Computed values

| compound | space group | case | method | remark | result | measured |
|---|---|---|---|---|---|---|
| RhPtZnSn | Pmmm | - | PET-MAD-S 1.6 (machine-learned potential) | - | bulk modulus 160 GPa | - |
| ZrSnNa2Se4 | P2/m | - | SevenNet-l3i5 (machine-learned potential) | - | formation enthalpy -1.06 eV per atom | - |
| purple gold (Al2Au) | - | (111) in-plane biaxial strain of -1.5%, no out-of-plane cell relaxation | SCAN | - | computed electronic band gap 0.00 eV | unstrained Al2Au (Fm-3m): band gap 0 eV (a metal, no gap) |
| SnSi2Ge2O9 | C2 | - | HSE06 | - | bulk modulus 108 GPa | - |
| PtMn2Fe | P4/mmm | - | PBEsol | doubtful; without LO-TO splitting | highest phonon wavenumber at q = 0 (without LO–TO splitting) 247 cm⁻¹ | - |
| ScYO2H2 | P-4m2 | - | PBEsol | - | bulk modulus 145 GPa | - |
| Co2LaB2 | I4/mmm | - | PBEsol | - | room-temperature resistivity 20.6 uOhm cm | resistivity 70 μΩ cm (polycrystal, 300 K, DC four-probe) |
| ordered Mg0.375Zn0.625S0.625Se0.375 | P3m1 | - | PBEsol | without LO-TO splitting | highest phonon wavenumber at q = 0 (without LO–TO splitting) 406 cm⁻¹ | - |
| ScFe2WN | P4/mmm | - | PBEsol | - | bulk modulus 198 GPa | - |
| Rh2TaMg | P4/mmm | keeping the MgWRh2 lattice | PBEsol+DMFT | - | largest long-lived d-shell local moment in the paramagnetic state 0.044 μB; maximum equal-time d-shell moment 1.156 μB; quasiparticle mass enhancement 1.049 | - |
| VIr3 | Pm-3m | at 3 GPa | CHGNet 0.3.0 (machine-learned potential) | without LO-TO splitting | highest phonon wavenumber at q = 0 (without LO–TO splitting) 176 cm⁻¹ | - |
| KSePS | Cc | - | HSE06 | - | V/N 30.4 Å^3/atom | - |